When a sheet of InGaSeTe (Cm) (1 layer) is calculated with HSE06@PBE, the computed energy gap is 2.0 eV.
We ran DFT (PBE) on an isolated sheet of Bi1 Sb3 Se4 Te2 and found that its mean distance to the closest neighbouring atom is 2.849 Å, its vertical distance between the top and bottom atoms is 7.250 Å, its a-axis length is 4.170 Å, its lattice parameter b is 7.248 Å, its average distance between Bi and its 6 nearest neighbours is 3.068 Å and its average distance between Sb and its 6 nearest neighbours is 3.009 Å.
We ran DFT (PBE) on a neutral vacant O site (Va_O) in α-cristobalite silicon dioxide (24-atom simulation cell) and found that its average outward displacement of the defect's nearest neighbors is -0.299 Å.
We ran r2SCAN meta-GGA on a (11-20)-oriented rhombohedral Bi2 Sn1 Zn1 surface (R3m) (6.9 Å thick film) and found that its density of states N(E) averaged over approximately E_F ± 0.2 eV is 0.553 states/eV per atom.
When an isolated sheet of rhombohedral antimony tritelluride (R-3m) (2 monolayers) is calculated with r2SCAN+rVV10, the conduction band minimum below the vacuum level is 4.2 eV.
We ran revPBE on orthorhombic In2 O8 Ta1 V1 (Amm2) and found that its hole effective mass (harmonic mean over directions) is 2.508 mₑ, its maximum phonon frequency at Γ (simulation cell) is 897.1 1/cm and its energy of mixing ΔE_mix (reference states: InVO4 and InTaO4, both in space group Cmcm) is 6.825 meV atom⁻¹.
We ran PET-MAD-S 1.6 (machine-learned potential) on a (100)-oriented monoclinic ordered Hf0.6Zr0.4N surface (C2/m) (18.6 Å thick film) and found that its surface energy γ is 2.6 J m⁻².
We ran DFT-LDA on a (001)-oriented lithium fluoride surface (9.8 Å thick film) and found that its ionization energy is 8.0 eV. Measurements on LiF (Fm-3m) find an ionisation energy of 12 eV (photoemission threshold, Eg + Ea).
We ran HSE06@PBE on a (11-20)-oriented rhombohedral LN surface (R3c) (7.7 Å thick film) and found that its computed energy gap is 4.8 eV. Experimentally, bulk LiNbO3 (ferroelectric, congruent, R3c) has an optical gap of 3.94 eV (UV-VIS absorption).
We ran MACE-MPA-0+D3(BJ) (machine-learned potential) on hexagonal Ge1 Hf1 O4 (P63mc) and found that its mean atomic volume is 25 A^3/atom. In the lab, Ge1 Hf1 O4 (I41/a) shows a volume of 10.34 Å³/atom (diffraction).
When a (11-20)-oriented trigonal Ca1 Ga1 Ge1 H1 surface (P3m1) (8.3 Å thick film) is calculated with r2SCAN meta-GGA, the conduction band minimum below the vacuum level is 3.5 eV.
When Sc2CN (P4/mmm) is calculated with MACE-MPA-0 (machine-learned potential), the Θ_D (elastic) is 730.5 K.
We ran HSE06 hybrid DFT on an isolated sheet of monoclinic Cr1 P2 Se8 V1 (C2) (2 monolayers) (remark: doubtful: this k-mesh is coarse for a metal) and found that its ionization energy is 5.8 eV.
We ran MACE-MPA-0 (machine-learned potential) on a (111)-oriented L12 Ni3Pd surface (6.3 Å thick film) and found that its surface energy γ is 1.8 J m⁻².
When orthorhombic tungsten telluride is calculated with DFT (PBE) (remark: doubtful: it includes the strain energy of another functional's geometry), the ΔH_f is -0.1 eV/atom. Experimentally, it has a formation enthalpy of -38 kJ/mol (single crystal, 298.15 K, fluorine combustion calorimetry).
When a (100)-oriented orthorhombic Ge1 Ni1 Pt1 Si1 surface (Pmn21) (5.3 Å thick film) is calculated with DFT (PBEsol), the electron work function is 4.7 eV.
We ran DFT (PBEsol) on cubic Fe4 Ge1 O8 Zn1 (F-43m) and found that its ΔH_f is -1.3 eV/atom.
When the (100) surface of PtNiSi2 (Pmn21) (3.5 Å film) is calculated with DFT-LDA, the density of states N(E) averaged over approximately E_F ± 0.2 eV is 0.682 states/eV per atom.
When a (11-20)-oriented trigonal Cd2 Mg1 O3 surface (P3m1) (8.7 Å thick film) is calculated with r2SCAN meta-GGA, the ionization energy is 5.6 eV.
We ran DFT (PBE) on a neutral C-on-Si antisite (next to 4 C) in Sn2Si3C4Ge (Cm) (30-atom cell) and found that its density of states N(E) averaged over approximately E_F ± 0.4 eV is 0.107 states/eV per atom.
We ran PET-MAD-S 1.6+D3(BJ) (machine-learned potential) on rhombohedral Pb1 Se1 Te1 Zn1 (R3m) and found that its mean atomic volume is 32 A^3/atom.
We ran EAM (force field) on rhombohedral iron palladium (R-3m) and found that its lowest zone-centre optic mode frequency (negative when imaginary) is 106.4 1/cm.
When cubic ordered AlAs0.25P0.75 (P-43m) is calculated with DFT (PBE), the mass per unit volume is 2.663 g/cm^3, the mean distance to the closest neighbouring atom is 2.401 Å, the a-axis length is 5.561 Å, the average distance between As and its 4 nearest neighbours is 2.451 Å and the average distance between P and its 4 nearest neighbours is 2.394 Å.
When a (110)-oriented C49 zirconium disilicide surface (10.7 Å thick film) is calculated with DFT (PBEsol), the density of states N(E) averaged over approximately E_F ± 0.2 eV is 0.358 states/eV per atom.